Simulation summary

- Pd2Ge (P31m): MS1 electronic DOS in a window of about ±0.4 eV centered on the Fermi energy 0.240 states/eV per atom
- Bi2Te3-type In2Te3 (R-3m): rev-vdW-DF2 V/N 31 Å^3/atom [lab value: In2Te3 (F-43m): volume = 35.18 Å³/atom (diffraction)]
- CuGa5Te8 (copper gallium telluride) (C2), neutral V_Te center (site 3 of 4), 42-atom cell, μi = μi(pure element): DFT-HSE06 (remark: doubtful: it includes the strain energy of another functional's geometry) defect formation energy 1.9 eV
- Li4CuCl5 (R3m): PET-OMat-S+D3(BJ) (machine-learned potential) formation energy -1.8 eV/atom
- Li2TlAsI6 (R-3): DFT-PBEsol lowest Γ-point phonon frequency excluding acoustic modes (imaginary reported as negative) 33.40 cm⁻¹
- Ti2TaNi2Al5 (P4/mbm): DFT (LDA) electronic DOS in a window of about ±0.4 eV centered on the Fermi energy 0.641 states/eV per atom
- Mg2Hg2ZnCd3S8 (Pm): DFT-r2SCAN V/N 24 Å^3/atom
- Mo-Cu-Al compound MoCuAl4 (I4/mmm), neutral V_Mo center, 24-atom cell, μi = μi(pure element): AM05 (remark: doubtful: it includes the strain energy of another functional's geometry) defect formation energy 3.6 eV